Simulation summary

HSE06 gives CaMg$_{2}$S$_{3}$ (space group C2/m, #12) a theoretical band gap E$_{g}$ of 4.17 eV. LDA predicts that V$_{2}$CrMo (space group P4/mmm, #123) has a theoretical band gap E$_{g}$ of 0.00 eV. In experiments on Na2FeC5N6H4O3 (Pnnm), the optical gap is 2.45 eV (single crystal, along a, 100 K, polarized absorption). DSH predicts that Na$_{2}$FeC$_{5}$N$_{6}$H$_{4}$O$_{3}$ (space group Pnnm, #58) has a theoretical band gap E$_{g}$ of 6.13 eV. LDA predicts that WTa$_{2}$S$_{4}$Se$_{2}$ (space group P-6m2, #187) (biaxially strained by -4.5% in the (0001) plane) has a theoretical band gap E$_{g}$ of 0.00 eV. vdW-DF-cx gives RbLi2CrO4 (space group I-42m, no. 121) (spins ferromagnetic) a theoretical band gap E$_{g}$ of 0.00 eV. r2SCAN+D3(BJ) gives ordered In$_{0.25}$Al$_{0.75}$S (space group P6$_{3}$mc, #186) a theoretical band gap E$_{g}$ of 1.64 eV. LDA predicts that Mn$_{3}$Al$_{2}$Si (space group Cmmm, #65) has a theoretical band gap E$_{g}$ of 0.00 eV. HSE06 predicts that Ag$_{3}$AlGa$_{2}$S$_{6}$ (space group P31m, #157) (P31m ordering, 67% unlike pairs) has a theoretical band gap E$_{g}$ of 2.08 eV. HSE12 predicts that TiNi$_{5}$Cu$_{2}$ (space group I4/mmm, #139) ((001) plane strained biaxially by +1.6%, remaining dimensions unchanged) has a theoretical band gap E$_{g}$ of 0.00 eV. vdW-DF-cx gives C$_{32}$H$_{30}$O$_{8}$S$_{2}$ (space group P-1, #2) (under 1.5 GPa) a theoretical band gap E$_{g}$ of 0.70 eV. HSE06 predicts that In$_{3}$Ga$_{4}$AlAs$_{8}$ (space group Pm, #6) has a theoretical band gap E$_{g}$ of 0.71 eV. HISS predicts that Rh$_{2}$CoPtAl$_{4}$ (space group R-3m, #166) (biaxially strained by +1% in the (0001) plane) has a theoretical band gap E$_{g}$ of 0.00 eV.